Calculated properties

Within r2SCAN+rVV10, Au2CdSiTe4 (I-4) is found to have a D_calc of 7.15 g/cm^3, a decomposition energy ΔEd (compound minus competing phases) of 80 meV atom⁻¹ and an E_coh of 3.08 eV/atom. Experimentally, PbS (Fm-3m) has a formation enthalpy of -100.4 kJ/mol (298 K). Within r2SCAN+rVV10, PbS (lead sulfide) (I41/amd) is found to have an enthalpy of formation of -0.65 eV/atom. double perovskite LiBa2ReO6 (Fm-3m) was studied in r2SCAN meta-GGA, where its magnetic moment equals 0.00 Bohr magnetons per atom. GeO5SrTi (C2/c) was studied in r2SCAN meta-GGA, where its calculated Eg^dir equals 3.37 eV. Within r2SCAN+U, BrFeI4In (P1) is found to have a calculated band gap of 2.31 eV. intermetallic CaPt5Zn2 (I4/mmm) was studied in r2SCAN meta-GGA, where its V/N equals 15.6 Å³ per atom. CaNpF6 (calcium neptunium fluoride) (P21/m) was studied in r2SCAN meta-GGA, where its D_calc equals 6.41 g/cm^3, its decomposition energy ΔEd (compound minus competing phases) equals -26 meV atom⁻¹ and its E_coh equals 5.58 eV/atom. In experiments on Ni2Si (Pnma), the Young's modulus is 160.88 GPa. Ni2Si (nickel silicide) (P-62m) was studied in DFT (PBE), where its modulus of rigidity equals 68.4 GPa and its Young's modulus of elasticity equals 184 GPa. Within r2SCAN+U, CrNiO8Pr2Sr2 (Amm2) (remark: 4f moments left out) is found to have a site magnetic moment (max.) of 1.68 μB, a net magnetization of 0.26 T and an energy of the lowest non-ferromagnetic order relative to the ferromagnetic state of 2 meV per magnetic atom. MgVO3 (P-1) was studied in HSE06 hybrid DFT, where its calculated band gap equals 3.01 eV. Experiment gives TiNi3 (D024, P63/mmc) a formation enthalpy of -140 kJ/mol. Within r2SCAN meta-GGA, intermetallic TiNi3 (R-3m) is found to have an enthalpy of formation of -0.46 eV/atom. Mn2O3 (manganese oxide) (R3) was studied in r2SCAN+U, where its magnetic moment equals 1.10 Bohr magnetons per atom. Experimentally, BaSnS2 (P21/c) has a volume of 28.57 Å³/atom (diffraction). BaSnS2 (barium tin sulfide) (R-3m) was studied in r2SCAN+rVV10, where its V/N equals 28.6 Å³ per atom. Cd3GaSbTe3 (R3m) was studied in r2SCAN+D3, where its enthalpy of formation equals -0.42 eV/atom. Experiment gives Ti3Sb (phase not stated) a band gap of 0 eV (a metal, no gap). Ti3Sb (titanium antimonide) (P63/mmc) was studied in DFT (PBE), where its calculated band gap equals 0.00 eV. NpB6 (Pm-3m) was studied in r2SCAN meta-GGA, where its enthalpy of formation equals -0.47 eV/atom. Cs2NaPrI6 (Fm-3m) was studied in HSE06 hybrid DFT (remark: 4f levels left out), where its calculated band gap equals 4.03 eV. Experimentally, CrF4 (amorphous) has a density of 2.89 g/cm³. CrF4 (chromium fluoride) (I41) was studied in r2SCAN+U, where its D_calc equals 3.04 g/cm^3 and its decomposition energy ΔEd (compound minus competing phases) equals 53 meV atom⁻¹. Within DFT (PBE), B2C2Zr (Pbam) is found to have an enthalpy of formation of -0.43 eV/atom. Within r2SCAN meta-GGA, NaLa2CuTe6 (sodium lanthanum copper telluride) (P4/nmm) is found to have an enthalpy of formation of -1.16 eV/atom. Cs2AgCl4 (cesium silver chloride) (I4/mmm) was studied in HSEsol, where its calculated band gap equals 0.00 eV. Within PBEsol, harmonic, NaGaTe2 (sodium gallium telluride) (I4/mcm) (element: Na) is found to have a single-axis r.m.s. vibration amplitude of sodium at 298 K calculated with the PBEsol functional of 0.212 Å. Ba2FeTiO6 (I4/mmm) was studied in r2SCAN+U, where its enthalpy of formation equals -2.78 eV/atom. CuMnVO6 (P21/m) was studied in r2SCAN+U (remark: the magnetic order is undecided), where its site magnetic moment (max.) equals 2.61 μB, its net magnetization equals 0.33 T and its energy of the lowest non-ferromagnetic order relative to the ferromagnetic state equals 0.0 meV per magnetic atom.